Calculated properties

## tetragonal YGaV2O8 [I-4]
HSE06 results
calculated Eg (direct): 3.384 eV

## tetragonal TaNi3, (100) biaxial strain, ε = -2.4%
HSE06 results
lowest zone-centre optic mode frequency (negative when imaginary): 175.8 1/cm

## monoclinic InAl3GaPAs4 [Cm]
HSE06 results
average distance between Al and its 4 nearest neighbours: 2.447 angstrom
average distance between Ga and its 4 nearest neighbours: 2.461 angstrom

## cubic ReFe2In [Fm-3m]
PBEsol results
volume per atom: 13.4 A^3/atom

## monoclinic MgCd3TeS2Se [Pm]
r2SCAN results
CBM effective mass: 0.15 m_e

## tetragonal ScIn2AlN4 [I-4]
HSE06 results
calculated Eg (direct): 2.985 eV

## monoclinic HgSn2ZnTe4 [C2/m]
r2SCAN results
lowest zone-centre optic mode frequency (negative when imaginary): 36.15 1/cm

## orthorhombic AlBN2 [Pmn2_1]
PBEsol results
calculated bandgap energy: 4.01 eV

## orthorhombic MnFeInGa [Pmmm], (010) biaxial strain, ε = -3%
PBEsol results
remark: doubtful: it relaxed to a cell whose proportions differ from the given one's by over 8%
lowest zone-centre optic mode frequency (negative when imaginary): 106.9 1/cm

## hcp gold, ε_[11-20] = -0.5%, uniaxial
LDA results
lowest zone-centre optic mode frequency (negative when imaginary): 31.78 1/cm

## orthorhombic Ga2BP3 [Cmc2_1]
PBEsol+D3 results
ΔEf: -0.33 eV per atom

## CuGeP2 [I-42d]
PBEsol results
volume per atom: 18.4 A^3/atom

## Co3Al2Ge [Cmmm]
rev-vdW-DF2 results
magnetic moment per atom: 0.22 Bohr magnetons per atom

## AlN [P63/mmc]
LDA results
energy relative to wurtzite: 266.3 meV per atom

## cubic IrCo7 [Fm-3m]
r2SCAN results
magnetic moment per atom: 1.78 Bohr magnetons per atom

## α-iron disilicide
HSE06 results
volume per atom: 12.0 A^3/atom
observed: volume 12.47 Å³/atom (diffraction)